Formula  Space group  Case  Method  Remark  Result  experimental value
MnTe (manganese monotelluride)  Cmcm  uniaxial [010] strain of +2.4%  MACE-MPA-0 (machine-learned potential)  doubtful: it relaxed to a cell whose proportions differ from the given one's by over 8%  mean atomic volume 24 Å³/atom  unstrained MnTe (P63/mmc): volume = 25.25 Å³/atom (diffraction)
BaFe₂PbO₆  P4/mmm  (001) plane strained biaxially by -2.4%  DFT (PBEsol)  -  net magnetic moment μ 0.7 μB per atom  -
Ni2AgCuIn2  Amm2  -  MACE-MPA-0 (machine-learned potential)  -  Voigt–Reuss–Hill shear modulus 26.34 GPa; Young's modulus E in the Hill approximation 71.56 GPa  -
Ti₃VC₂N₂  R-3m  uniaxial [0001] strain of +1.6%  GFN1-xTB (tight binding)  -  mean atomic volume 9 Å³/atom  -
tetragonal silver monoiodide  -  -  optB88-vdW  -  lowest q = 0 optical phonon frequency ν_opt (minus sign if imaginary) 27.20 cm⁻¹  -
Ag₂CoSn  Fm-3m  -  DFT-LDA  -  net magnetic moment μ 0.4 μB per atom  -
Ag₂GeWSe₆  R3  -  PET-OMat-S (machine-learned potential)  -  mean atomic volume 24 Å³/atom  -
Ca4BiI5  I4/mmm  -  HSE06@PBE  -  computed band gap Eg 2.6 eV  -
VWO₅  I4mm  -  DFT (PBE)  doubtful: it includes the strain energy of another functional's geometry  formation enthalpy -2.1 eV atom⁻¹  -
Ge₂BiAsTe₅  P3m1  P3m1 atomic arrangement with 40% mixed pairs  rev-vdW-DF2  -  relative energy vs. the P3m1 ordering with 20% heteroatomic pairs 4.441 meV per atom  -
rhombohedral lanthanum iron oxide  R-3c  under 4 GPa  DFT (PBE)  -  net magnetic moment μ 0.0 μB per atom  LaFeO3 (orthorhombic perovskite, Pnma) at ambient pressure: saturation moment per atom = 0.0088 μB (single crystal, in a saturating field, weak ferromagnetic moment of canted antiferromagnet)
K2ClI  Amm2  -  rev-vdW-DF2  -  mean atomic volume 36 Å³/atom  -